Computed values

r²SCAN gives ordered Si0.5Ge0.5 (P-4m2) (uniaxial strain ∥ [100]: +3%, transverse dimensions constant) an energy relative to the unstrained cell of 9.814 meV/atom and a uniaxial stress, positive in tension of 4.929 GPa.
r²SCAN gives Cd3HgS2Se2 (P3m1) a volume of 27.3 Å³ per atom.
Experimentally, unstrained AlAgS2 (P3m1) has a volume of 18.14 Å³/atom (diffraction). r²SCAN gives AlAgS2 (P3m1) (under biaxial strain of +1% in the (10-10) plane) a volume of 18.6 Å³ per atom.
HSE predicts that TiAuAgLi2S4 (I222) has a calculated band gap of 2.13 eV.
HSE predicts that ordered Si0.5Sn0.5 (P6_3mc) (under biaxial strain of -2% in the (0001) plane) has a strain normal to the (0001) plane of 0.874 %.
r²SCAN+D3(BJ)-ATM gives Ru3As7P5 (P1) a calculated band gap of 0.90 eV.
MACE-MPA-0 (machine-learned potential) gives BaB2PbO6 (R-3) a volume of 14.3 Å³ per atom.
r²SCAN predicts that Cu2LuO4 (I4_1/a) has a density of 8.277 g/cm³, a mean distance to the nearest neighbour of 1.934 Å, a lattice constant a of 5.564 Å, a lattice constant c of 9.488 Å and a mean distance from Lu to its 8 nearest neighbours of 2.331 Å.